First-principles data

| crystal | space group | case | theory | remark | result | measured |
|---|---|---|---|---|---|---|
| Sc3S2 (0001) surface | R-3c, rhombohedral | 8.8 Å thick layer | LDA | doubtful: it includes the strain energy of another functional's geometry | surface energy γ 1.49 J/m2 | - |
| HfPt3S8 | C2/m, monoclinic | two-dimensional (2D) nanosheet, 2-layer-thick film | r2SCAN | - | VBM depth below vacuum 6.36 eV | - |
| ordered MgAl0.5Ga1.5O4 | R-3m, rhombohedral | - | SevenNet-l3i5 (machine-learned potential) | - | bulk elastic modulus 166 GPa | - |
| Sc2Rh6B | Fm-3m | neutral Sc vacancy, 36-atom cell, from the pure elements | SCAN+rVV10 | doubtful: it includes the strain energy of another functional's geometry | ΔEf 6.23 eV | - |
| Ca3Ag2Zn7 | R-3m, rhombohedral | - | LDA | - | near-Fermi-level density of states (DOS, window half-width ≈ 0.4 eV) 0.469 states/eV per atom | - |
| WCo2Ni (100) surface | I-4m2, tetragonal | 5.3 Å thick layer | r2SCAN | doubtful | surface energy γ 2.99 J/m2 | - |
| Sr2HgAsSb | Cmc21 | (100) surface, 9.2 Å film | r²SCAN+D3(BJ) | - | theoretical lowest direct bandgap 1.429 eV | - |
| CsRbI2Cl12 | R-3m | - | PBEsol | doubtful | conduction-band effective mass 0.61 m_e | - |
| CoCu3In6 | P3m1, trigonal | neutral interstitial Cu, 30-atom host supercell | LDA | - | near-Fermi-level density of states (DOS, window half-width ≈ 0.4 eV) 0.339 states/eV per atom | - |
| ordered HfIrCoIn0.5Al0.5 | P-4m2, tetragonal | Co-site Rh, 1 in every 8 substituted | PBEsol | - | near-Fermi-level density of states (DOS, window half-width ≈ 0.4 eV) 0.460 states/eV per atom; DOS spin polarization near EF 19.19 %; net μ_spin per cell 7.851 Bohr magnetons; largest local magnetic moment (spin contribution) 1.129 Bohr magnetons | - |
| Mg2Pb3S4Se | C2/m, monoclinic | neutral Mg antisite on the Pb site (next to 3 S and 3 Se), supercell size: 30 atoms, reference: pure elements | r2SCAN | - | ΔEf -1.66 eV | - |
| MgCu2Se2 (11-20) surface | R-3m, rhombohedral | 7.8 Å thick layer | r²SCAN+D3(BJ)-ATM | - | surface energy γ 0.65 J/m2 | - |
| Ru3CuAl6 | C2, monoclinic | Cu-site Fe, 1 in every 4 substituted | HSE06 | - | near-Fermi-level density of states (DOS, window half-width ≈ 0.4 eV) 0.240 states/eV per atom | - |
| Zr2Ta2Rh | I4/mmm | - | r²SCAN+D3(BJ) | doubtful: it includes the strain energy of another functional's geometry | ΔHf -0.34 eV per atom | - |
| KOsF6 | R-3m, rhombohedral | - | r²SCANh | - | theoretical VBM–CBM gap 3.12 eV | - |
| La2Ir4Sn3Sb | C222, orthorhombic | La-site Ba, 1 in every 6 substituted | r2SCAN | - | near-Fermi-level density of states (DOS, window half-width ≈ 0.4 eV) 0.462 states/eV per atom | - |
| Na2TiTeO6 (11-20) surface | R-3, rhombohedral | 10.8 Å thick layer | r2SCAN | - | electron affinity 4.57 eV | - |
| Zn2In2S5 | R3m, rhombohedral | - | r²SCAN+D3(BJ) | - | mean atomic volume 21.7 Å³/atom | volume = 22.00 Å³/atom (diffraction) |
| Sr6NiPt | P312 | - | r2SCAN | doubtful: the average over energy may be far from the value at the Fermi level itself, and can even change the other way | near-Fermi-level density of states (DOS, window half-width ≈ 0.4 eV) 0.647 states/eV per atom | - |
| ordered NiZr0.625Ti0.375 | I4/mmm, tetragonal | - | BEEF-vdW | doubtful: it includes the strain energy of another functional's geometry | ΔHf -0.33 eV per atom | - |
| ordered Ga0.5Al0.5Sb | C222, orthorhombic | Sb-site Se, 1 in every 16 substituted | PET-OMat-S (machine-learned potential) | doubtful: it relaxed to a cell whose proportions differ from the given one's by over 8% | energy of substitution -0.48 eV | - |
| MnCo2Ge | Fm-3m, cubic | Ge-site Al, 1 in every 8 substituted | PBEsol | - | energy of substitution -0.47 eV | - |
| CrIr3 (100) surface | Pmmn, orthorhombic | 8.5 Å thick layer | r2SCAN | - | nearest-neighbor distance averaged over all atoms 2.622 angstrom; slab thickness between the outermost nuclei 6.448 angstrom; minimum interatomic distance 2.597 angstrom | - |
| CrCo5Al4 | P4/mmm, tetragonal | - | PBEsol | - | mean atomic volume 11.2 Å³/atom | - |
| ordered Ga0.4Al0.6P0.2Sb0.3As0.5 | C2, monoclinic | - | MACE-MPA-0 (machine-learned potential) | - | aggregate compressional wave velocity VP 5.123 km s⁻¹; polycrystalline shear wave velocity 2.775 km s⁻¹; Debye characteristic temperature from elastic data 317.1 K | - |
| MgZn2S3 (010) surface | Imm2, orthorhombic | 5.8 Å thick layer | OFR2 | - | VBM depth below vacuum 6.31 eV | - |
| Mg3La4Co2 (110) surface | P2/m, monoclinic | 9.9 Å thick layer | HSE03 | doubtful: it includes the strain energy of another functional's geometry | surface energy γ 0.85 J/m2 | - |
| LaRh2Si2N | I4/mmm, tetragonal | - | r2SCAN | - | near-Fermi-level density of states (DOS, window half-width ≈ 0.2 eV) 0.341 states/eV per atom | - |
| HfPdGe | P31m, trigonal | Ge-site Ga (next to 6 Hf and 3 Pd), 1 in every 9 substituted | r2SCAN | - | near-Fermi-level density of states (DOS, window half-width ≈ 0.4 eV) 0.423 states/eV per atom | - |
| rock salt ScSe | Fm-3m, cubic | Sc-site Li, 1 in every 16 substituted | r2SCAN | - | unit-cell parameter a 5.458 angstrom; mean dopant–neighbour distance over the 6 closest atoms 2.705 angstrom; volumetric strain based on volume per atom -0.198 % | - |
| Sc2Ga3AlN6 (100) surface | C2/m, monoclinic | 4.5 Å thick layer | r²SCAN+SOC | - | theoretical lowest direct bandgap 0.489 eV | - |
| In4Sn | P4/nbm, tetragonal | - | SG4 | - | theoretical VBM–CBM gap 0.00 eV | - |